DFT results

C2H6Cl5SeTa (Cmc21), at 2 GPa by DFT (LDA) → computed energy gap 2.04 eV
ZrSiTe, sheet, +2% uniaxial strain along a shortest lattice vector by CHGNet 0.3.0 (machine-learned potential) → strain energy per atom 3.811 meV per atom, uniaxial stress as force per unit width (positive for tension) 2.207 N/m
Sb4O2S2TeSe (P-1), ordered, space group P-1, 67% unlike pairs by HSE06+D3 (remark: doubtful: the cells may differ in a second way, such as a distortion that only some of them made, so their differences needn't come from the stated change) → computed energy gap 1.30 eV
BaRhSO6 (P312), under +1.5% shear between [0001] and [11-20] by DFT-r2SCAN → highest spin magnetic moment among all atomic sites 0.560 μ_B, strain energy per atom -2.466 meV per atom, shear stress τ 0.319 GPa
C8H4Cr2S8P2 (Cmce) by DFT-HSE06 → computed energy gap 1.98 eV
HfTiVSe6 (Cm), +1.5% uniaxial strain along [010] by r2SCAN+D3(BJ) → volume per atom 22.6 Å^3/atom
Ru4Cu (Immm), (001)-plane biaxial strain: -1.2% by PET-OMat-S (machine-learned potential) → strain energy per atom 6.084 meV per atom, ⟨σ∥⟩ (tension positive) -6.152 GPa
BaCd2P2 (P-3m1) by DFT-r2SCAN (remark: without LO-TO splitting) → top zone-centre optical mode 258 cm⁻¹ [measured: highest zone-centre phonon 262 cm⁻¹ (powder, Raman)]
BaAgCuAs2 (P4/nmm) by HSE12 → computed energy gap 0.00 eV
RuNiCu3Al5 (P4mm) by DFT-PBEsol → density of states within about 0.2 eV of the Fermi energy 0.226 states/eV per atom
TiZr2C2 (Immm), at the lattice parameters of HfZr2C2 by GAM → computed energy gap 0.00 eV
BaTl2MoWO8 (R3m) by DFT-r2SCAN → volume per atom 18.1 Å^3/atom
Li2SiWO6 (R3) by DFT-HSE06 → conduction-band effective mass 1.33 mₑ
cubic Laves phase PuPt2 by DFT (LDA) → density of states within about 0.2 eV of the Fermi energy 2.614 states/eV per atom, spin polarization P close to the Fermi level 87.52 %, Hill shear modulus 91.65 GPa, Hill-averaged Young's modulus 239.0 GPa, elastic modulus C11 304.5 GPa, elastic modulus C12 152.3 GPa
fergusonite LaNbO4 (C2/c) by DSH → computed lowest direct bandgap 6.783 eV [measured: optical gap 4.35 eV (from a fit that allows for excitons, at an unstated temperature, by diffuse reflectance, on a powder)]
GaIn3N4 (C2/m) by DFT-r2SCAN → mean In-site bond distance (CN = 6) 2.310 Å
Ba3ZrTi2O9 (Amm2) by LAK → computed energy gap 2.68 eV
Sr2CuZn2Sb3 (P6_3/mmc), at 1 GPa by DFT-r2SCAN → unit-cell parameter a 4.496 Å, c 24.08 Å, density 5.789 g/cc, average nearest-neighbor distance ⟨dNN⟩ 2.826 Å, minimum first-shell distance around Zn 2.696 Å, distance from zinc to the furthest atom in its first coordination sphere 2.773 Å
ZrTa6C7 (C2/m), +1% biaxial strain in the (001) plane by DFT-r2SCAN → distance from zirconium to the furthest atom in its first coordination sphere 2.313 Å, εzz (z normal to the (001) plane) -0.609 %
VZr2Pt2S10 (P-3m1) by rev-vdW-DF2 → volume per atom 19.8 Å^3/atom
Cu3Au-type PdCu3, ε = +2% along [001], all other strain components zero by DFT-r2SCAN → average nearest-neighbor distance ⟨dNN⟩ 2.600 Å, minimum first-shell distance around Pd 2.600 Å, distance from palladium to the furthest atom in its first coordination sphere 2.626 Å
KTlBr2 (R-3m) by SevenNet-0 (machine-learned potential) → ΔHf -1.43 eV/atom
GaBN2 (P3m1), (0001)-plane biaxial strain: +1% by DFT (LDA) (remark: doubtful) → conduction-band effective mass 0.40 mₑ
Pb2SeS (P4/mmm) by PET-OMAD-S (machine-learned potential) → ΔHf -0.53 eV/atom
In7NAs6 (R3m), (0001)-plane biaxial strain: -1.6% by MACE-MPA-0 (machine-learned potential) → volume per atom 27.0 Å^3/atom
ZrNbMo2Si2 (Pmn2_1) by DFT-PBEsol (remark: without LO-TO splitting) → top zone-centre optical mode 440 cm⁻¹
In6PAs5 (R3) by DFT-HSE06 → ΔHf -0.36 eV/atom
carbon dioxide-III, at 4 GPa by rVV10 → conduction-band effective mass 1.31 mₑ
La2O3 (Pnma), -0.5% biaxial strain in the (100) plane by DFT-PBEsol → conduction-band effective mass 0.79 mₑ
BiOI, sheet, +0.75% biaxial strain in its plane by DFT-r2SCAN → computed lowest direct bandgap 2.208 eV
Cu2ZnZrSSe3 (P1) by DFT-r2SCAN → directionally averaged hole effective mass (harmonic mean) 0.678 mₑ
NOF (P212121) by HSE06+D3(BJ) (remark: doubtful: it relaxed to a cell whose proportions differ from the given one's by over 8%) → ΔHf -0.41 eV/atom